According to PBE, Al₄C₂Ge (space group R3m) (at 6 GPa) (remark: doubtful: the k-mesh, or the interpolation on it, may be too coarse) has a density of states at the Fermi level of 0.266 states/eV per atom.
According to r2SCAN, TiNbC₂ (space group P6₃mc) has a density of states within about 0.2 eV of the Fermi level of 0.436 states/eV per atom.
According to rVV10, AlBNP (space group Amm2) has a formation energy of -0.20 eV per atom.
At the PBE level, Ga₄SnO₈ (space group C2/m) shows a formation energy of -1.80 eV per atom.
At the PBE level, MnRuAs (space group P6̄2m) (at 1.5 GPa) shows a density of states within about 0.2 eV of the Fermi level of 0.418 states/eV per atom, a spin polarisation near the Fermi level of -39.14 % and a largest spin moment on one atom of 3.994 μB.
According to PET-OMAD-S (machine-learned potential), GaAl₂NAs₂ (space group P3m1) has a bulk modulus of 86 GPa.
At the PBEsol level, Zn₃SeTe₂ (space group I4̄m2) (+2.4% uniaxial strain along [001]) shows a hole mass (harmonic mean over directions) of 0.179 m_e, an energy relative to the unstrained cell of 2.068 meV/atom and a uniaxial stress, positive in tension of 1.092 GPa.
At the PBE level, Cd₂MgTe₃ (space group I4̄m2) shows a calculated smallest direct gap of 1.128 eV.
At the PBE level, ordered PbSe₀.₇₅S₀.₂₅ (space group Pm3̄m) shows a lattice constant a of 6.173 Å, a density of 7.751 g/cm³ and a mean distance to the nearest neighbour of 3.086 Å.
At the LAK level, InGa₂P₃ (space group Imm2) (remark: doubtful: it includes the strain energy of another functional's geometry) shows a formation energy of -0.53 eV per atom.
At the PBEsol level, GeSb2SeTe3 (space group R3m) (+1.2% uniaxial strain along [0001]) shows a lattice constant a of 4.167 Å, a lattice constant c of 38.88 Å, a density of 6.627 g/cm³, a mean distance to the nearest neighbour of 2.917 Å, a shortest distance from Sb to its first shell of neighbours of 2.833 Å and a longest distance from Sb to its first shell of neighbours of 3.123 Å.
At the PBEsol level, Al₃PAs₂ (space group P3m1) (at 4 GPa) shows a lowest optical phonon at the zone centre (negative if imaginary) of 59.59 cm⁻¹ and a mean electronic relative permittivity of 8.944.
At the PBEsol level, monoclinic wolframite ScNbO₄ (-2% biaxial strain in the (001) plane) (remark: doubtful) shows a hole mass (harmonic mean over directions) of 2.656 m_e.
At the PBEsol level, FeCoB (space group Cm) shows a net magnetic moment of 0.94 μB per atom.
At the BLYP+D3(BJ) level, ordered Mg₀.₅Cd₀.₂₅Zn₀.₂₅Se (space group P3m1) shows a lowest optical phonon at the zone centre (negative if imaginary) of 33.02 cm⁻¹.
According to PBE, InGa₂N₃ (space group P3m1) (+2.4% uniaxial strain along [1-100]) has a mean electron effective mass of 0.08 electron masses.
At the r2SCAN level, MoReS₂Se₂ (space group P3m1) shows a density of states within about 0.2 eV of the Fermi level of 0.472 states/eV per atom.
According to PET-MAD-S 1.6 (machine-learned potential), Cd₂ZnN₂ (space group I4/mmm) (remark: without LO-TO splitting) has a highest zone-center phonon frequency of 670 cm⁻¹.
According to PBE+D3, ordered K₁.₅Na₁.₅Cu₃As₂ (space group Cm) (-0.75% biaxial strain in the (001) plane) has a hole mass (harmonic mean over directions) of 0.451 m_e.
At the MACE-MPA-0 (machine-learned potential) level, Bi2TiAlO6 (space group P4/mmm) (remark: without LO-TO splitting) shows a highest zone-center phonon frequency of 615 cm⁻¹.
At the PET-MAD-S 1.6+D3(BJ) (machine-learned potential) level, zinc-blende CdS (space group F4̄3m) shows a volume of 25.0 Å³ per atom. When it is measured, the volume is 24.81 Å³/atom (diffraction).
According to PBEsol, four-layer hexagonal BaRuO₃ (+2% biaxial strain in the (0001) plane) has a volume of 13.5 Å³ per atom. When unstrained BaRuO3 (R-3m) is measured, the volume is 13.78 Å³/atom (diffraction).
According to Stillinger-Weber (force field), Cd2HgTe3 (space group I-4m2) (-0.8% biaxial strain in the (001) plane) (remark: without LO-TO splitting) has a highest zone-center phonon frequency of 200 cm⁻¹.
According to WC, Ga₃N₂As (space group P3m1) has a density of states within about 0.2 eV of the Fermi level of 0.115 states/eV per atom.